DFT results

| crystal | space group | system | functional | cell volume per atom [A^3/atom] | lab value |
|---|---|---|---|---|---|
| ScTe (scandium monotelluride) | P6_3/mmc, hexagonal | [0001] axis strained uniaxially by +1% | PET-MAD-S 1.6 (machine-learned potential) | 25.5 | unstrained ScTe (P63/mmc): volume = 24.71 Å³/atom (293 K, diffraction) |